We ran PBE on Al₃P₂As (space group Pmm2) and found that its hole effective mass (harmonic mean over directions) is 0.422 m₀.
We ran PBE on TiVP (space group Pnma) and found that its lattice parameter along the a axis is 6.369 Å, its unit-cell edge length b is 3.345 Å and its c lattice constant is 7.659 Å.
When SnTe2 (space group Fd-3m) is calculated with PBEsol, the volume is 30.2 Å³/atom.
We ran r2SCAN on Ag₂In (space group P6₃/mmc) (at 10 GPa) and found that its DOS within ~0.2 eV of EF is 0.178 states/eV per atom.
When WMoSe₄ (space group P-6m2) (-0.8% biaxial strain in the (0001) plane) is calculated with GW (G0W0 from PBE) (remark: doubtful), the calculated minimum vertical band gap is 1.781 eV. In experiments on unstrained WMoSe4 (alloy, P63/mmc), the smallest direct gap is 1.56 eV (optical absorption at room temperature).
We ran PBE on Ca3Ga2N4 (space group C2/c) and found that its mean Ga-site bond distance (CN = 4) is 2.012 Å.
When NbP4 (space group P4/mmm) is calculated with MACE-MPA-0 (machine-learned potential), the enthalpy of formation is -0.32 eV atom⁻¹.
We ran r2SCAN on w-AlN and found that its compression modulus is 211 GPa. As measured, it has a bulk modulus of 194 GPa (4-coordinated).
We ran PBE on NbWNiSi6 (space group I4mm) and found that its ρ_calc is 6.816 g/cm³, its average nearest-neighbor distance ⟨dNN⟩ is 2.471 Å, its lattice parameter along the a axis is 3.271 Å, its c lattice constant is 22.95 Å and its mean Ni-site bond distance (CN = 10) is 2.552 Å.
When SiO₂ (space group P1) is calculated with LDA (remark: doubtful), the hole effective mass (harmonic mean over directions) is 4.543 m₀.
We ran MACE-MPA-0 (machine-learned potential) on Sn₂TiTaO₆ (space group P4/mmm) (remark: without LO-TO splitting) and found that its highest optical phonon frequency at Γ is 546 cm⁻¹.
When AuCoSe2 (space group R3m) is calculated with PBE, the frequency of the lowest Γ-point optical mode (negative values denote imaginary frequencies) is 19.05 cm⁻¹.
When NaAgSe (space group P4/nmm) is calculated with PBEsol, the volume is 21.2 Å³/atom.
We ran PBEsol on siderite (FeCO₃) (no spin) and found that its lattice parameter along the a axis is 4.465 Å, its c lattice constant is 13.83 Å, its ρ_calc is 4.836 g/cm³ and its average nearest-neighbor distance ⟨dNN⟩ is 1.430 Å. In experiments on FeCO3 (R-3c), a = 4.687, c = 15.383 Å (diffraction). In experiments on FeCO3 (siderite, R-3c), the density is 3.9 g/cm³.
We ran r2SCAN on CdIn₂SiO₆ (space group P-6m2) and found that its volume is 12.7 Å³/atom.
We ran PBEsol on hcp La (-1.2% uniaxial strain along [11-20]) (remark: doubtful: the k-mesh, or the interpolation on it, may be too coarse) and found that its average nearest-neighbor distance ⟨dNN⟩ is 3.614 Å, its shortest La–X distance (X in the first shell) is 3.614 Å and its maximum first-shell bond length around lanthanum is 3.660 Å.
When Rb₂TaNbO₆ (space group Pmm2) is calculated with PBE0@PBE, the calculated minimum vertical band gap is 5.511 eV.
We ran LDA on Ga₇P₆As (space group Imm2) (+2% uniaxial strain along [100]) and found that its hole effective mass (harmonic mean over directions) is 0.163 m₀.
When Sr₃HfZr₂O₉ (space group P4/mmm) is calculated with r2SCAN, the calculated band gap is 3.95 eV.
When PbZnTe₂ (space group R-3m) is calculated with LDA, the DOS within ~0.2 eV of EF is 0.217 states/eV per atom and the Fermi-surface average of vF is 6.120 10⁵ m/s.
When clinopyroxene MgGeO₃ (space group C2/c) (+3.6% uniaxial strain along [001]) is calculated with LDA, the hole effective mass (harmonic mean over directions) is 1.957 m₀, the strain energy Es is 8.702 meV/atom and the applied uniaxial stress (σ > 0 for tension) is 7.324 GPa.
We ran PBE on thortveitite-type Cd₂As₂O₇ (space group C2/m) and found that its enthalpy of formation is -1.22 eV atom⁻¹.
When Ba₂Mn₂Sb₂O (space group P6₃/mmc) (-1% uniaxial strain along [0001]) is calculated with PBE, the DOS within ~0.4 eV of EF is 0.348 states/eV per atom, the spin polarization near EF is -22.26 %, the largest on-site spin moment is 4.137 μB, the strain energy Es is 0.549 meV/atom and the applied uniaxial stress (σ > 0 for tension) is -0.554 GPa.
When Hf₂GeO₆ (space group P-3m1) is calculated with PBEsol (remark: doubtful), the electron band mass is 0.83 m₀.
We ran SCAN on HfSiC₂ (space group R3m) and found that its calculated minimum vertical band gap is 1.581 eV.
We ran PET-OMAD-S (machine-learned potential) on InGaS3 (space group C2/m) (+1% biaxial strain in the (001) plane, other dimensions held) and found that its strain energy Es is 1.945 meV/atom and its average in-plane stress (tensile positive) is 1.406 GPa.
We ran r2SCAN on NiFe₂ (space group Fm-3m) and found that its net spin moment is 2.29 μB/atom.
We ran PBE on TiCoNi₂Al₂ (space group P3m1) and found that its DOS within ~0.2 eV of EF is 0.800 states/eV per atom.
When SiSSe (space group P1) (on the lattice of GeSSe) is calculated with PBEsol, the average nearest-neighbor distance ⟨dNN⟩ is 2.209 Å and the mean Si-site bond distance (CN = 4) is 2.233 Å.
We ran LDA on NbSn₂ (space group Fddd) (+0.5% uniaxial strain along [010]) and found that its DOS within ~0.4 eV of EF is 0.519 states/eV per atom, its strain energy Es is 0.229 meV/atom and its applied uniaxial stress (σ > 0 for tension) is 0.688 GPa.
We ran PBE0 on SnSiO₄ (space group Cmmm) and found that its calculated band gap is 4.73 eV.
When GeSiO₃ (space group Amm2) is calculated with PBE, the ρ_calc is 4.055 g/cm³, the average nearest-neighbor distance ⟨dNN⟩ is 1.766 Å, the lattice parameter along the a axis is 3.009 Å, the unit-cell edge length b is 5.839 Å and the c lattice constant is 6.932 Å.